First-principles data

Ru3Pt (P6_3/mmc) / DFT-PBEsol / D(E) averaged from about 0.4 eV below to about 0.4 eV above EF 1.092 states/eV per atom
SbGaS2Te (Cc), (010) surface, 13.9 Å film / DFT-HSE06 (remark: doubtful: it includes the strain energy of another functional's geometry) / surface energy γ 0.0 J/m^2
HfRuGa5 (P4/mmm), neutral carbon interstitial (C_i), 28-atom cell, from the pure elements / r2SCAN+SOC / formation energy 1.4 eV
TaRu2 (Fd-3m) / DFT-PBEsol / density 14.04 g/cm³ / mean nearest-neighbour distance 2.666 Å / cell length a 7.129 Å / average distance from Ru to its 6 nearest neighbors 2.521 Å
IrGa4Al (I4/mcm), tin-for-gallium substitution (Sn_Ga), 1 in 16 / SevenNet-l3i5 (machine-learned potential) / substitution energy E_sub 0.4 eV
FeCl3 (P1) / HSEsol / calculated max. energy gap near EF 3.211 eV / calculated occupied-unoccupied gap 3.211 eV / largest local spin magnetic moment μ_spin 3.940 μB; vs experimental value: FeCl3 (R-3): ordered moment = 4.3 μB (for Fe, at 4.2 K, by neutron diffraction)
Hf2Si (I4/mcm), aluminum-for-silicon substitution (Al_Si), 1 in 8 / DFT-r2SCAN / D(E) averaged from about 0.4 eV below to about 0.4 eV above EF 0.464 states/eV per atom
TiNi4P2 (P4_2/mnm) / DFT-PBEsol / enthalpy of formation -0.8 eV atom⁻¹